Crystal, Space group, Case, Method, Remark, Result, expt.
NiAl2Si, P63/mmc, -, PBEsol, -, atomic volume 13.9 A^3/atom, -
silicon phosphide, P-3m1, "+2% biaxial strain in the (0001) plane, other dimensions held", HSE06+D3(BJ), -, "calculated direct gap E_g,dir 2.464 eV", unstrained SiP (Cmc21): band gap = 1.71 eV
Ag3TeO4F, P-43m, -, HISS, -, calculated energy gap 2.42 eV, -
copper germanium sulfide, Imm2, -2.25% uniaxial strain along [010], HSE06, doubtful, "calculated direct gap E_g,dir 0.749 eV", unstrained Cu2GeS3 (Cc): band gap = 1.59 eV (exciton photoluminescence)